First-principles data

Formula  Symmetry  Functional  Calculated E_gap [eV]  experiment
SiSe2  I-42d  hybrid DFT (HSE06)  3.28  SiSe2 (phase not stated): band gap = 2.4 eV
AlSb  F-43m  GW (G0W0 from r2SCAN)  2.03  band gap = 1.63 eV (zincblende)
Pd2SnWS4  I-42m  r2SCAN+rVV10  0.05  -
Au3TlBi2  P3m1  DFT-PBE  0.00  -
Li6MgO4  R-3m  hybrid DFT (HSE06)  6.87  -
CaLa3ON3  R3m  an optimally tuned hybrid with spin-orbit coupling  1.93  -
ZnBr3Cl  Pmma  DD-RSH-CAM with spin-orbit coupling  3.67  -
NaZnVO4  Pc  GW (G0W0 from r2SCAN)  5.92  -
YRhGe2  Immm  DFT (r2SCAN)  0.00  -
SrCu2O2  I41/amd  DD-r2SCANH with spin-orbit coupling  3.57  band gap = 3.3 eV
CsAlH4  F-43m  hybrid DFT (HSE06)  5.73  -
Sr4Ti5P2O9  P4/mbm  DFT (r2SCAN)  0.00  -
Rb2UO2Cl4  C2/m  hybrid DFT (HSE06)  4.10  -
In4GeSiS4  P-3m1  hybrid DFT (HSE06)  1.33  -
LuAl3(BO3)4  R32  DD-r2SCANH with spin-orbit coupling  9.64  -
CaZrO3  R3c  hybrid DFT (HSE06)  6.07  -
Mn2SeS  P4/nmm  hybrid DFT (HSE06)  2.51  -
CaPb2Cl6  Immm  hybrid DFT (HSE06)  4.74  -
CsClO4  Pnma  hybrid DFT (HSE06)  7.74  -
InThSe  P4/nmm  DFT (r2SCAN)  0.00  -
LiCoH3  Pm-3m  DFT-PBE  0.00  -
rhombohedral CsGeCl3  -  GW (G0W0 from r2SCAN)  3.37  -
Y2PSe  I41/amd  DFT (r2SCAN)  0.00  -
SrAgBi  P63/mmc  hybrid DFT (HSE06)  0.00  -